Simulation summary

α-Sr<sub>2</sub>VO<sub>4</sub> (u: 7.3, double counting: following, kelvin: 600) was studied in PBEsol+DMFT at 600 K with U = 7.3 eV, paramagnetic, where its energy gap from paramagnetic DMFT equals 0.0 eV, its m*/m<sub>band</sub> (DMFT) equals 2.4, its Sommerfeld coefficient γ per formula unit from DMFT equals 36.8 mJ/(mol K²), its max. long-lived local moment m<sub>z</sub> (DMFT, PM phase) equals 0.7 Bohr magnetons and its maximum DMFT instantaneous local moment √⟨m_z²⟩ equals 1.57 Bohr magnetons. Experiment gives Sr2VO4 (I4/mmm) a band gap of 0.2 eV (film, optical conductivity).
KCdAs [P63/mmc] (temperature: 300) was studied in Boltzmann equation in PET-MAD, on a structure that the potential relaxed and DFT didn't, where its orientationally averaged κ<sub>ph</sub> at room temperature from the BTE with MLIP force constants equals 2.13 W/(m·K), its MLIP-BTE lattice thermal conductivity κ<sub>L</sub> in the best-conducting direction at room temperature equals 2.71 W/(m·K), its κ<sub>L</sub> along the lowest-κ direction at room temperature (MLIP, BTE) equals 0.99 W/(m·K), its max-to-min anisotropy ratio of the phonon thermal conductivity at room temperature from BTE calculations with a machine-learned force field equals 2.73, its directionally averaged lattice thermal conductivity κ<sub>L</sub> of the isotopically pure crystal at room temperature from the phonon BTE with an ML potential equals 2.15 W/(m·K) and its mean relative phonon linewidth at room temperature (BTE, machine-learning potential) equals 2.8 %.